{"compound": "trigonal InAl3N3Sb", "space_group": "P3m1, trigonal", "method": "PBEsol", "remark": "without LO-TO splitting", "ω_max(Γ) [cm⁻¹]": 743}
{"compound": "monoclinic CsAu2Cl2I", "space_group": "P2_1/m, monoclinic", "method": "HSE06", "theoretical energy gap [eV]": 2.43}
{"compound": "tetragonal In4GaAl3As8", "space_group": "I-4m2, tetragonal", "method": "HISS+SOC", "theoretical Eg^dir [eV]": 1.418}
{"compound": "tetragonal ZnZrN2", "space_group": "I-42d, tetragonal", "method": "r²SCAN", "theoretical Eg^dir [eV]": 2.791}
{"compound": "orthorhombic In2Ga3P3Te2Se", "space_group": "Pmm2, orthorhombic", "method": "PBEsol", "Voigt–Reuss–Hill shear modulus [GPa]": 29.02, "modulus of elasticity (Hill average) [GPa]": 73.37, "max. Γ phonon freq. (computed cell) [cm⁻¹]": 362.9, "mixing energy relative to In2Ga3P3Se3 and In2Ga3P3Te3 in the Pmm2 structure [meV per atom]": 6.769, "Poisson's ratio (Voigt–Reuss–Hill average)": 0.264, "longitudinal sound speed in the polycrystalline material [km/s]": 4.180}
{"compound": "orthorhombic Ba3Sr", "space_group": "Pmm2, orthorhombic", "method": "LDA", "cell volume per atom [Å^3/atom]": 52.5}
{"compound": "rhombohedral K2RbScI6", "space_group": "R3, rhombohedral", "system": "fixed K2RbYI6 cell", "method": "PBEsol", "⟨dNN⟩ [Å]": 3.087, "mean bond length between the Sc site and its 6 nearest neighbours [Å]": 2.889}
{"compound": "CsHS3", "space_group": "P21", "method": "HSE06", "lowest optical phonon frequency at Γ (imaginary shown as negative) [cm⁻¹]": 21.93}
{"compound": "orthorhombic MoPt2", "space_group": "Immm, orthorhombic", "system": "under uniaxial strain of -1.5% in the [100] direction", "method": "PET-OMat-S (machine-learned potential)", "lowest optical phonon frequency at Γ (imaginary shown as negative) [cm⁻¹]": 98.88}
{"compound": "tetragonal TaMo7", "space_group": "I4/mmm, tetragonal", "method": "PBEsol", "density of states within about 0.2 eV of the Fermi energy [states/eV per atom]": 0.553, "Voigt–Reuss–Hill shear modulus [GPa]": 121.0, "modulus of elasticity (Hill average) [GPa]": 315.9, "c11 [GPa]": 426.5, "c12 [GPa]": 219.5, "c13 [GPa]": 167.7}
{"compound": "monoclinic Sr2SnPbSi", "space_group": "Pm, monoclinic", "system": "+1.2% (010) biaxial strain", "method": "SCAN+rVV10", "density of states within about 0.2 eV of the Fermi energy [states/eV per atom]": 0.416}
{"compound": "L12 ZrAl3", "space_group": "Pm-3m", "method": "PBEsol", "remark": "without LO-TO splitting", "ω_max(Γ) [cm⁻¹]": 329}
{"compound": "Ti2NiAg", "space_group": "P4/mmm", "system": "on the lattice of Sc2NiAg", "method": "vdW-DF-cx", "density of states within about 0.2 eV of the Fermi energy [states/eV per atom]": 1.624, "⟨vF⟩ [10⁵ m/s]": 1.873, "degree of spin polarisation around EF [%]": 32.91, "maximum atom-resolved spin moment [Bohr magnetons]": 0.669}
{"compound": "tetragonal Ca2ScTaO6", "space_group": "P4/mmm, tetragonal", "method": "PBEsol", "theoretical energy gap [eV]": 2.75}
{"compound": "HfV2S4", "space_group": "Imma", "method": "PBEsol", "heat of formation [eV per atom]": -1.10}
{"compound": "monoclinic Ag2Sc2S3Se", "space_group": "C2, monoclinic", "system": "+2% (001) biaxial strain", "method": "r²SCAN", "lowest optical phonon frequency at Γ (imaginary shown as negative) [cm⁻¹]": 29.19, "average high-frequency dielectric constant": 6.044, "zero-frequency electronic refractive index (directional average)": 2.458}
{"compound": "tetragonal Au2AgSn", "space_group": "P4/mmm, tetragonal", "method": "PBEsol", "lowest optical phonon frequency at Γ (imaginary shown as negative) [cm⁻¹]": 59.88, "basal-plane resistivity due to electron-phonon scattering at 300 K [μΩ cm]": 11.15, "phonon resistivity ρph parallel to c at T = 300 K [μΩ cm]": 11.69, "λep": 0.467, "electronic mean free path at T = 300 K [nm]": 10.99}
{"compound": "tetragonal HfAlC2", "space_group": "P4/mmm, tetragonal", "method": "r²SCAN-L", "theoretical energy gap [eV]": 0.00}
{"compound": "hexagonal Sr2CuGa3", "space_group": "P-6m2, hexagonal", "method": "r²SCAN", "crystal density [g/cc]": 4.973, "⟨dNN⟩ [Å]": 2.774, "a-axis lattice constant [Å]": 4.282, "unit-cell edge length c [Å]": 9.420, "mean bond length between the Cu site and its 3 nearest neighbours [Å]": 2.472}
{"compound": "orthorhombic GaAl5Sb6", "space_group": "Pmm2, orthorhombic", "method": "PET-OMAD-S (machine-learned potential)", "Voigt–Reuss–Hill shear modulus [GPa]": 28.69, "modulus of elasticity (Hill average) [GPa]": 71.59, "Poisson's ratio (Voigt–Reuss–Hill average)": 0.248, "hardness (Vickers, empirical estimate) [GPa]": 4.332, "longitudinal sound speed in the polycrystalline material [km/s]": 4.382, "S-wave velocity of the polycrystalline material [km/s]": 2.537}
{"compound": "SrHfO3", "space_group": "Cmcm", "method": "PBEsol", "static dielectric constant κ": 24.6, "experimental value": "SrHfO3 (orthorhombic perovskite, Pnma): static permittivity = 26.2 (300 K, parallel-plate capacitance)"}
{"compound": "RbScGeCl6", "space_group": "P312", "system": "-1.5% biaxial strain in the (10-10) plane", "method": "GAM", "cell volume per atom [Å^3/atom]": 31.5}
{"compound": "orthorhombic FeRhCo4", "space_group": "Amm2, orthorhombic", "method": "vdW-DF-C09", "density of states within about 0.2 eV of the Fermi energy [states/eV per atom]": 1.496, "degree of spin polarisation around EF [%]": -0.60, "maximum atom-resolved spin moment [Bohr magnetons]": 2.515}
{"compound": "Nb5Ru", "space_group": "P4/mmm", "system": "+1.6% uniaxial strain along [100], other dimensions held", "method": "PET-OMat-S (machine-learned potential)", "remark": "without LO-TO splitting", "ω_max(Γ) [cm⁻¹]": 231}